When monoclinic H3 O4 P1 (space group P2$_{1}$/c, no. 14) is calculated with PBE0, the calculated band gap is 8.6 eV.

In the lab, Sr2CdGe2OS6 (P-421m) shows a band gap of 3.62 eV (tetragonal). When melilite-type Sr$_{2}$CdGe$_{2}$OS$_{6}$ (single point on the r2SCAN geometry) is calculated with HLE17, the calculated band gap is 2.9 eV.

When cubic Fe1 O1 (space group Fm$\bar{3}$m, no. 225) (geometry optimized at the r²SCAN+U level) is calculated with G₀W₀@HSE06 with spin-orbit coupling, the calculated band gap is 2.4 eV.

Experimentally, Sb5O7I (P21/c) has an optical gap of 3.3 eV (2MC, single crystal, 298 K, optical absorption edge). When 2MC-Sb$_{5}$O$_{7}$I (lattice parameters and atomic positions from r2SCAN+rVV10) is calculated with G₀W₀@PBE, the calculated band gap is 4.0 eV.

Experimentally, K2 Se6 Sn2 Zn1 (tetragonal) has a band gap of 1.71 eV. When tetragonal K2 Se6 Sn2 Zn1 (space group P4/ncc, no. 130) (lattice parameters and atomic positions from r2SCAN+rVV10) is calculated with r²SCAN0, the calculated band gap is 3.4 eV.

When spinel ZnGa2O4 (space group Fd-3m) (on the r2SCAN structure) is calculated with PBE0, the calculated band gap is 5.1 eV.

Measurements on Ge1 S3 Sn1 (P21/c) find a band gap of 2.23 eV. When monoclinic Ge1 S3 Sn1 (space group P2$_{1}$/c, no. 14) is calculated with vdW-DF2, the calculated band gap is 1.4 eV.

As measured, Ga2 S5 Sn2 (orthorhombic) has a band gap of 2.02 eV. When orthorhombic Ga2 S5 Sn2 (space group Pna2$_{1}$, no. 33) (single point on the r2SCAN geometry) is calculated with hybrid DFT (HSE06), the calculated band gap is 2.3 eV.

When chiolite (Na$_{5}$Al$_{3}$F$_{14}$) is calculated with vdW-DF2, the calculated band gap is 6.4 eV.

When Er$_{3}$Al$_{5}$O$_{12}$ garnet is calculated with PBE0 (remark: 4f levels left out), the calculated band gap is 7.2 eV.

When orthorhombic Se4 Sn2 Sr1 (space group Fdd2, no. 43) is calculated with hybrid DFT (HSE06) (remark: it relaxed far from the starting structure), the calculated band gap is 2.0 eV.

When Ga2Se3 (Cc) is measured, the band gap is 2.04 eV (β, 77 K, indirect, electroabsorption). When monoclinic Ga$_{2}$Se$_{3}$ is calculated with DFT (r2SCAN), the calculated band gap is 1.6 eV.